Compound, Space group, System, Theory, Remark, Volume [Å³ per atom], experiment
Zn3S2Se, "Imm2, No. 44", -, HSE, -, 21.0, -
Sc6Sn2O, "P-3m1, No. 164", -, GGA-PBEsol, -, 19.2, -
Ru2Ni3, "C2/m, No. 12", -, MACE-MPA-0 (machine-learned potential), -, 12.3, -
InGaAlPTe3, "Cm, No. 8", -, vdW-DF3-opt1, -, 29.0, -
Hf2MoFe, "Fm-3m, No. 225", -, HSE, -, 16.8, -
KYPo2, "P63/mmc, No. 194", -, r²SCAN, -, 38.4, -
TaIr3Al2, "P4/mmm, No. 123", -, r²SCAN, -, 14.2, -
TaNb2Sb3, "Imm2, No. 44", at 1.5 GPa, HSEsol, -, 20.2, -
MgTaIr2, "I4/mmm, No. 139", -, vdW-DF-cx, -, 15.4, -
baddeleyite-type TiO2, P21/c, +3% biaxial strain in the (001) plane, HSE, doubtful: it relaxed to a cell whose proportions differ from the given one's by over 8%, 10.6, unstrained TiO2 (P21/c): volume = 8.68 Å³/atom (diffraction)
GeO2, "Pna21, No. 33", -0.5% uniaxial strain along [100], r²SCAN, -, 15.4, unstrained GeO2 (P42/mnm): volume = 9.23 Å³/atom (diffraction)
LaTa2Ru3, "P4/mmm, No. 123", -, HISS, -, 17.8, -